DFT-PBEsol run on PtCo3 [P-6m2] finished: lattice constant a = 2.593 Å, cell parameter along the c axis = 8.139 Å, theoretical density = 13.03 g cm⁻³, avg. NN distance rNN = 2.461 Å
PET-OMAD-S (machine-learned potential) run on K2CuAuI6 [I4/mmm] finished: ΔHf = -0.75 eV per atom
DFT-HSE06 run on scheelite scandium vanadate finished: lattice constant a = 4.848 Å, cell parameter along the c axis = 10.65 Å, theoretical density = 4.241 g cm⁻³, avg. NN distance rNN = 1.797 Å, smallest first-neighbour distance of vanadium = 1.717 Å, longest V bond length in the first coordination shell = 1.717 Å; vs experiment: ScVO4 (I41/amd): density = 3600 kg/m³
DFT (LDA) run on SnAu2U [R-3m] finished: density of electronic states g(E) within roughly 0.4 eV on either side of the Fermi level = 1.882 states/eV per atom, largest on-site spin moment = 1.960 μB
PET-OMat-S+D3(BJ) (machine-learned potential) run on C5FeO5 [C2/c], (001) in-plane biaxial strain of -1% finished: strain energy = 0.164 meV/atom, average in-plane stress (σxx + σyy)/2 (tensile > 0) = -0.150 GPa
HSE06+D3 run on lanthanum bromide [R-3] finished: theoretical VBM–CBM gap = 5.34 eV; vs experiment: LaBr3 (P63/m): optical gap = 5.4 eV (10 K, synchrotron luminescence excitation spectra)
DFT-PBEsol run on ytterbium(II) iodide [Pnnm] finished: lowest photon energy hν with α ≥ 10 μm⁻¹ = 4.400 eV, reflectance (589 nm) = 14.50 %, real refractive index (589 nm) = 2.230, extinction coefficient κ (λ = 589 nm) = 0.000, real refractive index (193 nm) = 2.076, extinction coefficient κ (λ = 193 nm) = 1.756
HSE06+D3 run on bromoform (CHBr3) [P63] (remark: without LO-TO splitting) finished: ω_max(Γ) = 3169 cm^-1
PET-MAD-S 1.6 (machine-learned potential) run on TaC2 [P6/mmm] (remark: doubtful: it relaxed to a cell whose proportions differ from the given one's by over 8%) finished: volume = 8.5 Å^3/atom
HSE03 run on Co2SrO3 [Cmmm] (remark: doubtful) finished: magnetization M = 0.60 μB per atom
DFT-r2SCAN run on Au2LuLaO6 [R32] finished: ΔHf = -1.74 eV per atom
DFT-r2SCAN run on PdMoTe4 [P21/c] finished: density of electronic states g(E) within roughly 0.4 eV on either side of the Fermi level = 0.602 states/eV per atom, arithmetic mean of the Voigt and Reuss shear moduli = 48.66 GPa, isotropic Young's modulus in the Voigt–Reuss–Hill (VRH) scheme = 123.0 GPa, Poisson's ratio (Voigt–Reuss–Hill average) = 0.264, polycrystalline longitudinal elastic wave velocity vl = 4.335 km s⁻¹, speed of sound (shear waves, polycrystal) = 2.456 km s⁻¹
MACE-MPA-0 (machine-learned potential) run on Zn4Au4Ge [I4/mmm], cell parameters taken from Au4Ag4Ge finished: elastic stiffness c11 = 25.76 GPa, elastic stiffness c12 = 90.48 GPa, elastic stiffness c13 = 56.18 GPa, elastic stiffness c33 = 74.34 GPa, elastic stiffness c44 = -5.48 GPa
DFT (LDA) run on AlGa2As3 [I-4m2] finished: volume = 22.2 Å^3/atom
AM05 run on TaZrSr2O6 [Fm-3m] finished: density of electronic states g(E) within roughly 0.2 eV on either side of the Fermi level = 0.192 states/eV per atom
DFT-HSE06 run on Ag2PbGeO4 [I222], P = 12 GPa finished: volume = 13.4 Å^3/atom
WC run on Ni6CrSb [P4/mmm] finished: density of electronic states g(E) within roughly 0.2 eV on either side of the Fermi level = 1.041 states/eV per atom, spin polarization near the Fermi level = 53.82 %, largest on-site spin moment = 2.258 μB
WC run on Ruddlesden-Popper strontium orthotitanate [I4/mmm], +4.5% axial strain in the [110] direction (remark: doubtful) finished: average electron effective mass = 0.62 m0
DFT-HSE06 run on CdPb3SSe3 [Cm] finished: theoretical lowest direct bandgap = 1.411 eV, arithmetic mean of the Voigt and Reuss shear moduli = 22.46 GPa, isotropic Young's modulus in the Voigt–Reuss–Hill (VRH) scheme = 58.47 GPa, Poisson's ratio (Voigt–Reuss–Hill average) = 0.302, polycrystalline longitudinal elastic wave velocity vl = 3.207 km s⁻¹, speed of sound (shear waves, polycrystal) = 1.709 km s⁻¹
DFT-HSE06 run on NbGeO4 [I-4] (remark: without LO-TO splitting) finished: ω_max(Γ) = 641 cm^-1
MACE-MPA-0 (machine-learned potential) run on HfFeRhIn [F-43m], on the lattice of HfFeRhAl finished: polycrystalline longitudinal elastic wave velocity vl = 5.772 km s⁻¹, speed of sound (shear waves, polycrystal) = 2.840 km s⁻¹, Debye temperature derived from elastic moduli = 388.9 K
HSE12s run on Cu10Pd4CoFe [C2/m] finished: theoretical VBM–CBM gap = 0.00 eV
DFT-r2SCAN run on In2Pt5Sc [I4/mmm] finished: density of electronic states g(E) within roughly 0.2 eV on either side of the Fermi level = 0.269 states/eV per atom
SevenNet-0 (machine-learned potential) run on PbCu2BeTe4 [P1] finished: volume = 28.9 Å^3/atom
SevenNet-l3i5 (machine-learned potential) run on CoAs2O6 [P-31m] finished: arithmetic mean of the Voigt and Reuss shear moduli = 61.91 GPa, isotropic Young's modulus in the Voigt–Reuss–Hill (VRH) scheme = 162.1 GPa, elastic stiffness c11 = 297.5 GPa, elastic stiffness c12 = 144.3 GPa, elastic stiffness c13 = 65.86 GPa, elastic stiffness c33 = 190.3 GPa
DFT (LDA) run on ordered WTe1.75Se0.25 [Cm] (remark: doubtful: it includes the strain energy of another functional's geometry) finished: ΔHf = -0.15 eV per atom
optPBE-vdW run on Mn3Zn11 [Immm], -3% biaxial strain in the (001) plane, other dimensions held finished: magnetization M = 0.53 μB per atom
DFT-HSE06 run on HgZn4Te5 [R3m], +2% uniaxial strain along [0001] finished: theoretical lowest direct bandgap = 1.160 eV
r²SCAN+SOC run on RuTa7 [I4/mmm] finished: density of electronic states g(E) within roughly 0.2 eV on either side of the Fermi level = 0.841 states/eV per atom
SCAN+rVV10 run on CoHf4Zr [P4/mmm], ε = +2.4% along [001], all other strain components zero finished: density of electronic states g(E) within roughly 0.2 eV on either side of the Fermi level = 1.111 states/eV per atom
DFT-r2SCAN run on ordered Ba0.5Sr0.5MgIn3 [C222], (001) in-plane biaxial strain of -4.5% finished: longest Ba bond length in the first coordination shell = 3.848 Å, lattice strain perpendicular to the (001) planes = 3.513 %
DFT-PBEsol run on WPd3Cu2 [P4/mmm], +1% biaxial strain in the (001) plane finished: density of electronic states g(E) within roughly 0.2 eV on either side of the Fermi level = 0.561 states/eV per atom, strain energy = 1.552 meV/atom, average in-plane stress (σxx + σyy)/2 (tensile > 0) = 1.652 GPa